Computed values

We ran PBEsol on Pb2Rh (space group Fm-3m) and found that its cell volume per atom is 24 Å³ per atom. In experiments on Pb2Rh (I4/mcm), the volume is 21.64 Å³/atom (diffraction).
We ran HSE12 on Ag2CuO (space group C2/m) and found that its cell volume per atom is 14 Å³ per atom.
We ran HSE06 on Li2SiSe3 (space group Imm2) and found that its cell volume per atom is 23 Å³ per atom.
When V3TaC2N2 (space group P3m1) is calculated with r²SCAN, the cell volume per atom is 10 Å³ per atom.
When CdScCsI6 (space group P312) is calculated with PET-MAD-S 1.6 (machine-learned potential), the cell volume per atom is 48 Å³ per atom.
When YHfP2 (space group R-3m) is calculated with PBEsol, the cell volume per atom is 19 Å³ per atom.
We ran SCAN on W5Nb3 (space group Im-3m) and found that its cell volume per atom is 16 Å³ per atom.
We ran PBEsol on w-aluminum nitride ((10-10)-plane biaxial strain: -3.6%) and found that its cell volume per atom is 10 Å³ per atom. In experiments on unstrained AlN (P63mc), the volume is 10.43 Å³/atom (diffraction).
When chalcopyrite zinc germanium arsenide is calculated with Hartree-Fock, the cell volume per atom is 24 Å³ per atom. In experiments on it, the volume is 22.40 Å³/atom (diffraction).
When Bi2AsS (space group R-3m) is calculated with optB88-vdW, the cell volume per atom is 27 Å³ per atom.
When Pd2HfMg (space group P4/mmm) is calculated with PBEsol, the cell volume per atom is 17 Å³ per atom.
We ran PBEsol on Cd2MgS2Se (space group I-4m2) ((001)-plane biaxial strain: +1.6%) and found that its cell volume per atom is 25 Å³ per atom.
When Pb5Se3Te2 (space group Immm) (at 2 gigapascals) is calculated with PBEsol, the cell volume per atom is 29 Å³ per atom.
We ran LDA on NbSTe (space group P3m1) and found that its cell volume per atom is 22 Å³ per atom.
When AgPdYMg (space group F-43m) is calculated with SG4, the cell volume per atom is 20 Å³ per atom.
When ZrV4W (space group F-43m) (at 9 GPa) is calculated with r2SCAN+rVV10, the cell volume per atom is 14 Å³ per atom.
When AuRbKBr3Cl (space group Pm) is calculated with r²SCAN, the cell volume per atom is 35 Å³ per atom.
When AlAu2 (space group Cmc21) is calculated with PET-OMat-S (machine-learned potential), the cell volume per atom is 17 Å³ per atom.
When TlBaSCl (space group R3m) is calculated with sX-LDA, the cell volume per atom is 32 Å³ per atom.
We ran HSE12s on Cu2SrO3 (space group Pmmn) (uniaxially strained by -1% along [001]) and found that its cell volume per atom is 13 Å³ per atom.
When PbCaTeBr2 (space group P2/m) is calculated with r2SCAN+rVV10, the cell volume per atom is 34 Å³ per atom.
When Na2KSbO4 (space group I-42m) is calculated with PBEsol, the cell volume per atom is 16 Å³ per atom.
When Al2RhRu2Ti (space group Cmmm) is calculated with r²SCAN, the cell volume per atom is 14 Å³ per atom.
We ran LDA on SbO2F (space group Cc) and found that its cell volume per atom is 12 Å³ per atom.